formula, symmetry, system, theory, remark, result, lab value
La2Ti2O7 pyrochlore, -, uniaxial [110] strain of +0.5%, PBEsol, -, average volume per atom 12.6 Å³/atom, unstrained La2Ti2O7 (P21): volume 12.65 Å³/atom (diffraction)
MgGeO2, "P4mm, No. 99", -, rev-vdW-DF2, -, formation energy from the elements -1.81 eV per atom, -
Sr2ZrTiO6, "I4/m, No. 87", -, PBEsol, -, total energy with respect to the P4/mmm structure -32.32 meV atom⁻¹, -
zinc-blende CdSe, -, -, PBEsol, -, calculated band gap 0.48 eV, "band gap 1.7 eV (sphalerite, 300 K, direct)"
KAlTi2O6, P4/mmm, -, PBE, -, electron band mass 0.41 m0, -
In2GaAlO6, "R3, No. 146", -, r2SCAN, -, electron band mass 0.25 m0, -
Ga5AlN3Sb3, "Pm, No. 6", +2% isotropic strain within the (010) plane, PBE, -, average volume per atom 23.7 Å³/atom, -
TiWZn6, "P4/mmm, No. 123", "(001) biaxial strain, ε_∥ = +3%, ε_⊥ = 0", PET-OMat-S (machine-learned potential), -, energy difference ΔE with respect to the unstrained lattice 22.08 meV atom⁻¹; ⟨σ_∥⟩ (tension positive) 7.332 GPa, -
In5Ga3N8, P-4, -0.5% biaxial strain in the (001) plane, PBE, -, average volume per atom 14.3 Å³/atom, -
rutile-type RuO2, -, -, PBE, -, length of lattice vector a 4.524 angstrom; lattice constant c 3.121 angstrom; mass per unit volume 6.918 g/cm³; average nearest-neighbor distance 1.956 angstrom; shortest O–X distance (X in the first shell) 1.956 angstrom; largest O–ligand distance in the first coordination shell 1.995 angstrom, "a = 4.51, c = 3.11 Å (tetragonal), density 7.05 g/cm³"
Sn2GeSiO8, Cmm2, -3.6% biaxial strain in the (010) plane, WC, -, calculated band gap 2.15 eV, -
Ge2Ti2Te5, "P-3m1, No. 164", -0.75% isotropic strain within the (11-20) plane, rev-vdW-DF2, -, electronic density of states near the Fermi level (within about 0.2 eV) 0.744 states/eV per atom; energy difference ΔE with respect to the unstrained lattice 0.781 meV atom⁻¹; ⟨σ_∥⟩ (tension positive) -0.606 GPa, -
Pt3TeSe5, "P3m1, No. 156", +4.5% isotropic strain within the (0001) plane, PBE+D3(BJ), "doubtful: the average over energy may be far from the value at the Fermi level itself, and can even change the other way", electronic density of states near the Fermi level (within about 0.2 eV) 0.298 states/eV per atom, -
NiCo2S4, "Fd-3m, No. 227", +0.75% isotropic strain within the (001) plane, PBE, -, calculated band gap 0.00 eV, "unstrained NiCo2S4 (spinel, Fd-3m): band gap 0 eV (metallic, no gap)"
HfTiNbN3, "I4mm, No. 107", uniaxial [110] strain of -0.5%, SevenNet-l3i5 (machine-learned potential), -, average volume per atom 10.9 Å³/atom, -
HgZn3S4, "P3m1, No. 156", "(10-10) biaxial strain, ε_∥ = +2%, ε_⊥ = 0", Stillinger-Weber (force field), -, energy difference ΔE with respect to the unstrained lattice 8.803 meV atom⁻¹; ⟨σ_∥⟩ (tension positive) 3.149 GPa, -
Li2AuAgSn2, "P-6m2, No. 187", +1% isotropic strain within the (0001) plane, LDA, -, electronic density of states near the Fermi level (within about 0.2 eV) 0.271 states/eV per atom; energy difference ΔE with respect to the unstrained lattice 2.167 meV atom⁻¹; ⟨σ_∥⟩ (tension positive) 1.825 GPa, -
PbSiGe2, "P3m1, No. 156", -, MACE-MPA-0 (machine-learned potential), -, G_Hill 19.21 GPa; VRH Young's modulus 51.25 GPa; C11 79.32 GPa; C12 37.33 GPa; C13 35.56 GPa; C33 88.15 GPa, -
MgZnSiO4, "I212121, No. 24", uniaxial [010] strain of +0.5%, PBEsol, -, calculated lowest direct bandgap 3.524 eV, -
In3GaN4, "Pm, No. 6", shear strain of +1.2% between the [010] and [100] directions, PBEsol, -, energy difference ΔE with respect to the unstrained lattice 0.349 meV atom⁻¹; shearing stress 0.646 GPa, -
Mo3IrCuAl3, "P3m1, No. 156", +1% isotropic strain within the (0001) plane, PET-MAD-S 1.6 (machine-learned potential), -, energy difference ΔE with respect to the unstrained lattice 3.042 meV atom⁻¹; ⟨σ_∥⟩ (tension positive) 3.070 GPa, -
Mn2NCl, Pm, -, r2SCAN+rVV10, doubtful: it includes the strain energy of another functional's geometry, formation energy from the elements -0.68 eV per atom, -
Ca2LaFeO6, "R-3, No. 148", -, PET-OMat-S (machine-learned potential), -, bulk modulus 103 GPa, -
Sc3C2I, "P-3m1, No. 164", -, PET-OMAD-S (machine-learned potential), -, formation energy from the elements -0.79 eV per atom, -